DFT results

tetragonal Cr1 Hg2 O4 [I4/mmm, #139]; DFT (r2SCAN); computed band gap 0.0 eV
SiSn [Pmma]; PW91; computed band gap 0.0 eV
In6Se7 [P21/m], +2% uniaxial strain along [100], other dimensions held; DFT (r2SCAN); average distance from each atom to its closest neighbor 2.732 Å; shortest bond length from Se to its first coordination sphere 2.656 Å; maximum distance from Se to its first-shell neighbors 3.174 Å
W4Se5Te3 [P3m1]; PBE+D3(BJ); cell parameter a 3.354 Å; c 26.27 Å; mass density 9.819 g/cc; average distance from each atom to its closest neighbor 2.598 Å; shortest bond length from Te to its first coordination sphere 2.700 Å; maximum distance from Te to its first-shell neighbors 2.708 Å
trigonal S5 Se1 Sn3 [P3m1, #156], (0001) in-plane biaxial strain of -0.75%; PBE0@PBE; computed direct band gap 2.691 eV
Cd2AsBr, sheet, +2.4% uniaxial strain in its plane, at right angles to a shortest lattice vector; DFT (PBEsol); E<sub>vac</sub> − E<sub>F</sub> 4.7 eV
tetragonal C2 Cr6 Ge1 Zn1 [P4/mmm, #123]; MACE-MPA-0 (machine-learned potential) (remark: without LO-TO splitting); highest Γ-point phonon frequency 671 cm-1
In2SbBr [P-6m2], at 2 GPa; PBE+D4; average DOS within approximately ±0.2 eV of the Fermi level 0.369 states/eV per atom
tetragonal Fe1 Se1 [P4/nmm, #129], (001) in-plane biaxial strain of -1.5%; DFT (LDA) (remark: doubtful); average DOS within approximately ±0.2 eV of the Fermi level 0.781 states/eV per atom; mean carrier speed at the Fermi energy 2.492 10⁵ m/s
orthorhombic Ag6 Al1 Bi1 [Pmm2, #25], uniaxial strain ε = -0.75% along [010]; CHGNet 0.3.0 (machine-learned potential); mean atomic volume 19 Å3/atom
orthorhombic Cd3 Mg2 O5 [Imm2, #44], at the lattice parameters of Mg<sub>2</sub>Zn<sub>3</sub>O<sub>5</sub>; DFT (r2SCAN); conduction-band effective mass 0.25 m_0
rhombohedral Hf2 Mo1 N5 Ti2 [R3m, #160]; SevenNet-0 (machine-learned potential); lowest optical phonon frequency at Γ (imaginary shown as negative) 58.61 cm-1
SiGe [P3m1], +2% biaxial strain in the (10-10) plane; rVV10; strain energy 8.890 meV atom⁻¹; average in-plane normal stress (+ tensile, − compressive) 3.082 GPa
tetragonal Cu1 S1 [P4<sub>2</sub>/mmc, #131], uniaxial strain ε = -1.5% along [110]; DFT (r2SCAN); average DOS within approximately ±0.2 eV of the Fermi level 0.387 states/eV per atom; mean carrier speed at the Fermi energy 6.284 10⁵ m/s; strain energy 0.014 meV atom⁻¹; uniaxial stress (tension positive) -0.021 GPa
rhombohedral Ga1 In1 Se2 [R3m, #160]; HSE06@PBE; computed band gap 0.9 eV
tetragonal Au1 Cu2 Ni1 Sn2 [I4mm, #107]; DFT (PBEsol); average DOS within approximately ±0.2 eV of the Fermi level 0.341 states/eV per atom
monoclinic Mo1 S8 W3 [Pm, #6]; PBE+D3(BJ); mass density 7.085 g/cc; average distance from each atom to its closest neighbor 2.411 Å; cell parameter a 5.685 Å; cell length b 3.190 Å; c 11.68 Å; angle between the a and c axes of the conventional cell 90.05 deg
Ga6AlP2As5 [R3m], +1% uniaxial strain along [0001]; DFT (r2SCAN); cell parameter a 3.958 Å; c 68.64 Å; mass density 4.717 g/cc; average distance from each atom to its closest neighbor 2.418 Å; shortest bond length from As to its first coordination sphere 2.438 Å; maximum distance from As to its first-shell neighbors 2.469 Å
Se4 Sn1 Zr1, two-dimensional structure, ε<sub>biax</sub> = +1.5% in plane; PET-OMat-S+D3(BJ) (machine-learned potential); lowest optical phonon frequency at Γ (imaginary shown as negative) 19.79 cm-1
WMo7N8 [P2/m], -0.5% biaxial strain in the (100) plane; DFT (PBE); average DOS within approximately ±0.4 eV of the Fermi level 0.473 states/eV per atom; strain energy 1.220 meV atom⁻¹; average in-plane normal stress (+ tensile, − compressive) -3.677 GPa
cubic Laves phase LaAl<sub>2</sub>, pressurized to 4.5 GPa; PET-OMAD-S (machine-learned potential); mean atomic volume 20 Å3/atom
orthorhombic Co2 Fe3 Ni7 [Pmm2, #25], (001) in-plane biaxial strain of +2.4%; DFT (PBEsol); cell parameter a 3.562 Å; cell length b 3.575 Å; c 10.17 Å; mass density 8.931 g/cc; average distance from each atom to its closest neighbor 2.449 Å; shortest bond length from Fe to its first coordination sphere 2.435 Å
trigonal N2 Nb1 V1 [P3m1, #156], pressurized to 10 GPa; DFT (r2SCAN); mass density 6.507 g/cc; average distance from each atom to its closest neighbor 1.991 Å; average of the 4 shortest interatomic distances from the V site 2.006 Å
rhombohedral Al1 Ga2 O6 Sc1 [R3, #146]; MACE-MPA-0 (machine-learned potential); mean atomic volume 10 Å3/atom
tetragonal Mg1 O4 Zn3 [I-42m, #121], (100) in-plane biaxial strain of -3%; PBEsol+U; computed direct band gap 1.853 eV [expt.: Mg0.25Zn0.75O (alloy, wurtzite, P63mc): band gap = 3.8 eV (film, 300 K, optical absorption)]
cubic F3 Li1 Mn1 [P2<sub>1</sub>3, #198]; DFT (r2SCAN) (remark: not the ground state; doubtful: it includes the strain energy of another functional's geometry); E<sub>form</sub> -3.0 eV atom⁻¹
cubic Hg1 O1 [F-43m, #216]; DFT (PBE); incompressibility 81 GPa [expt.: Hg1 O1 (Pnma): bulk modulus = 44 GPa (powder, high-pressure X-ray diffraction)]
MoAg [Pm-3m]; DFT (LDA) (remark: doubtful); mean carrier speed at the Fermi energy 4.170 10⁵ m/s
cubic Ga3 Li1 [Pm-3m, #221]; PET-OMat-S (machine-learned potential); E<sub>form</sub> -0.2 eV atom⁻¹
orthorhombic Ir1 Nb1 [Pmma, #51]; DFT (PBEsol); mean atomic volume 16 Å3/atom [expt.: Ir1 Nb1 (P4/mmm): volume = 15.66 Å³/atom (diffraction)]
orthorhombic Ge1 Se1 Sn1 Te1 [Pmn2<sub>1</sub>, #31]; DFT (LDA) (remark: doubtful: the gap is so narrow that the bands may be inverted); harmonic average of the effective mass of holes over crystal directions 0.181 m_0
monoclinic Cd1 In2 Sb4 Sn1 [Cm, #8], +1.5% (001) biaxial strain, out-of-plane dimension fixed; DFT (r2SCAN); computed band gap 0.0 eV